compound & space group & system & experiment & method & remark & computed minimum vertical gap between the valence and conduction bands [eV] \\
\hline
thallium bismuth sulfide (TlBiS2) & #166 & - & band gap 0.4 eV & RPBE & - & 0.76 \\
CsInTe2 & #15 & - & - & DFT-PBEsol & - & 1.44 \\
InSb2Se4Br & C2/m & on the r2SCAN+rVV10 structure & band gap 1.35 eV (UV-vis diffuse reflectance) & evGW0 & - & 1.86 \\
1T-ZrSe2 & P-3m1 & - & smallest direct gap 1.61 eV & RPBE & it relaxed far from the starting structure & 1.18 \\
SrAl2O4 & P21 & on the r2SCAN structure & optical gap 6.5 eV (onset of fundamental absorption in VUV spectra) & G₀W₀@HSE06 & - & 7.87 \\
Cs2CuNbSe4 & #70 & - & - & vdW-DF2 & - & 1.82 \\
Cs2HgSe2 & #55 & at the r2SCAN+rVV10 geometry & optical gap 3.0 eV (at an unstated temperature, by diffuse reflectance, on a powder) & B3LYP & - & 3.24 \\
zinc-blende GaP & F-43m & on the r2SCAN structure & smallest direct gap 2.89 eV (zincblende, 0 K) & B3LYP & - & 2.99 \\
cadmium silicon phosphide (CdSiP2) & #122 & - & smallest direct gap 2.65 eV (298 K) & HSEsol & - & 1.90 \\
Nd4InSbS9 & #96 & - & - & vdW-DF2 & 4f levels left out & 2.17 \\
EuIn2As2 & P63/mmc & - & EuIn2As2 (P63/mmc): band gap 0.1 eV (doped, infrared interband onset) & r2SCANh & - & 0.14 \\
NaCaB5O6(OH)6·5H2O & #2 & - & - & rVV10 & - & 4.93 \\
wurtzite-stannite copper cadmium germanium sulfide & #31 & at the r²SCAN equilibrium geometry & band gap 2.05 eV (orthorhombic) & an optimally tuned hybrid with spin-orbit coupling & - & 1.87 \\
CuN3 & I41/a & - & band gap 4.17 eV & B3LYP & - & 4.05 \\
Cs2ZnGe3S8 & #14 & at the r2SCAN+rVV10 geometry & - & CAM-B3LYP & it relaxed far from the starting structure & 6.09 \\
red bronze KMo3O9 & - & based on the r²SCAN + U crystal structure & - & GLLB-SC & - & 1.06 \\
delafossite cuprous ferrite & - & - & - & r2SCANh & - & 1.70 \\
CsDyZnTe3 & Cmcm & on the r2SCAN+rVV10 structure & band gap 2.12 eV (orthorhombic, approximate) & r2SCAN0 & 4f levels left out & 2.99 \\
calcium carbide (CaC2) & #139 & - & - & PBE0 & - & 4.54 \\
tetratitanium heptoxide (Ti4O7) & #2 & based on the r²SCAN + U crystal structure & - & CAM-B3LYP & - & 4.40 \\
Ag8SnSe6 & #31 & - & optical gap 0.83 eV (β', 295 K, absorption edge) & HSE06+D3 & it relaxed far from the starting structure & 0.86 \\
kosmochlor (NaCrSi2O6) & - & - & - & PBE+U & - & 2.83 \\
PtSe2 & P-3m1 & on the r2SCAN structure & - & G₀W₀@r2SCAN, plus r2SCAN's shift by spin-orbit coupling & - & 1.26 \\
cubic potassium cobalt fluoride & - & - & - & HSEsol & - & 4.82 \\